DFT results

Task: estimate the r²SCAN+SOC result for Ru3GaGe2 (space group P63/mmc) (remark: doubtful: it includes the strain energy of another functional's geometry).
Answer: energy per atom referenced to the P6/mmm-ordered phase with 60% unlike pairs 89.12 meV atom⁻¹

Q: What does mBEEF give for Mn2Rh3Sb (space group P-3m1, #164) (biaxially strained by +1.5% in the (0001) plane)?
A: The net magnetic moment μ is 1.67 μ_B/atom.

Q: What does DFT-r2SCAN give for Cd3Sn2SSe4 (space group R3m)?
A: The enthalpy of formation is -0.51 eV per atom.

Task: estimate the DFT-HSE06 result for ilmenite-type ZnSnO3 (uniaxial strain ∥ [0001]: -2%).
Answer: computed E_g (direct) 3.482 eV, directionally averaged hole effective mass (harmonic mean) 3.032 m₀, strain-induced change in total energy 2.900 meV atom⁻¹ and σ_uniaxial (tensile > 0) -3.763 GPa
Experiment gives unstrained ZnSnO3 (R-3) a band gap of 3.7 eV (powder, optical absorption).

Q: What does QSGW give for Sr2TiPbO6 (space group R-3, #148)?
A: The computed band-gap energy is 4.46 eV.

Task: estimate the DFT-PBEsol result for SrMoFeP2 (space group I-4m2, #119).
Answer: DOS within ~0.2 eV of E_F 0.689 states/eV per atom, electron spin polarization in an energy window around E_F -33.65 %, Voigt–Reuss–Hill shear modulus 35.94 GPa, Hill Young's modulus E_H 94.91 GPa, elastic stiffness constant C11 149.2 GPa and elastic stiffness constant C12 93.15 GPa

Task: estimate the SevenNet-l3i5 (machine-learned potential) result for Li6Cu2In (space group Immm) (remark: without LO-TO splitting).
Answer: maximum zone-center phonon frequency (no LO-TO splitting) 424 cm^-1

Task: estimate the DFT (LDA) result for HgZn4S2Te3 (space group Cm, #8) (-2.25% biaxial strain in (001), no Poisson relaxation).
Answer: computed band-gap energy 0.49 eV

Q: What does DFT-r2SCAN give for Ta4C5 (space group I4/m)?
A: The volumetric mass density is 11.96 g/cm^3, the mean NN distance is 2.154 Å, the lattice parameter a is 7.053 Å, the lattice parameter c is 4.374 Å and the avg. 1NN shell distance (C site) is 2.205 Å.

Q: What does DFT-r2SCAN give for MnSeO5 (space group C2/c, #15)?
A: The enthalpy of formation is -1.09 eV per atom.

Q: What does r²SCAN+D3(BJ) give for AgNCO (space group Cm, #8)?
A: The average volume per atom is 13.8 Å^3/atom.

Task: estimate the DFT-r2SCAN result for Co2Pd3Ni3 (space group Pmmm, #47).
Answer: lowest ω_opt(Γ) (< 0 if imaginary) 98.07 cm^-1

Q: What does MACE-MPA-0 (machine-learned potential) give for CaMg2MnSe4 (space group Fmmm, #69)?
A: The Voigt–Reuss–Hill shear modulus is 34.06 GPa, the Hill Young's modulus E_H is 85.62 GPa, the Poisson's ratio from the Hill-averaged bulk and shear moduli is 0.257, the polycrystalline P-wave velocity is 4.921 km s⁻¹, the shear sound speed (polycrystalline) is 2.815 km s⁻¹ and the θ_D^el is 331.4 K.

Q: What does DFT-r2SCAN give for rock-salt PuSb (biaxially strained by +0.75% in the (001) plane)?
A: The net magnetic moment μ is 2.51 μ_B/atom.
In experiments on unstrained PuSb (Fm-3m), the net moment is 0.335 μB/atom (by magnetisation measurements).

Q: What does sX-LDA give for fcc Kr (space group Fm-3m)?
A: The electron effective mass is 0.47 m₀.
In the lab, it shows an electron mass of 0.5 m_e (solid, from Wannier series of methyl iodide impurity, impurity absorption spectra).

Task: estimate the SOGGA11 result for Ta3CaN (space group Cmcm).
Answer: DOS within ~0.2 eV of E_F 0.562 states/eV per atom

Task: estimate the r²SCAN+D3(BJ) result for PdNO2F6 (space group Cmmm, #65).
Answer: average volume per atom 12.1 Å^3/atom

Task: estimate the r²SCAN+D3(BJ) result for CI2Se4 (space group Pna2_1, #33) (under 4 GPa pressure).
Answer: electron effective mass 0.38 m₀

Q: What does PET-OMAD-S (machine-learned potential) give for CdTiO3 (space group Pnma, #62) (uniaxial strain ∥ [001]: +0.8%)?
A: The strain-induced change in total energy is 0.507 meV atom⁻¹ and the σ_uniaxial (tensile > 0) is 1.855 GPa.

Q: What does SevenNet-0 (machine-learned potential) give for CsVCl6 (space group F-43m, #216)?
A: The Voigt–Reuss–Hill shear modulus is 2.56 GPa, the Hill Young's modulus E_H is 7.00 GPa, the energy relative to the R-3m phase is -29.99 meV atom⁻¹, the Poisson's ratio from the Hill-averaged bulk and shear moduli is 0.368, the polycrystalline P-wave velocity is 2.253 km s⁻¹ and the shear sound speed (polycrystalline) is 1.031 km s⁻¹.

Task: estimate the r²SCAN+D3(BJ) result for InSb3S3Te3 (space group Pm, #6).
Answer: computed E_g (direct) 0.761 eV

Task: estimate the vdW-DF-cx result for SrZn7O8 (space group P3m1, #156).
Answer: computed E_g (direct) 1.131 eV

Task: estimate the r²SCAN+D3(BJ) result for C3H20Cl2N2O5Pt (space group P-1, #2) (under 1 GPa pressure).
Answer: average volume per atom 8.4 Å^3/atom
When C3H20Cl2N2O5Pt (P-1) at ambient pressure is measured, the volume is 9.32 Å³/atom (150 K, diffraction).

Q: What does DFT-r2SCAN give for PbRuO3 (space group Pnma) (at 4 GPa)?
A: The net magnetic moment μ is 0.40 μ_B/atom.